{"compound": "Ca₂AlNbO₆", "space_group": "I4/m, No. 87", "method": "DFT (r2SCAN)", "volume [Å³ per atom]": 11.1}
{"compound": "barium silicofluoride", "space_group": "Fm3̄m, No. 225", "method": "DFT (r2SCAN)", "volume [Å³ per atom]": 19.6, "measured": "BaSiF6 (R-3m): volume 13.08 Å³/atom (diffraction)"}
{"compound": "Zr5Ga2Sn2", "space_group": "Cmce", "method": "DFT (r2SCAN)", "volume [Å³ per atom]": 21.7}
{"compound": "SrAg₈Se₆", "space_group": "R3̄, No. 148", "method": "DFT (r2SCAN)", "volume [Å³ per atom]": 22.4}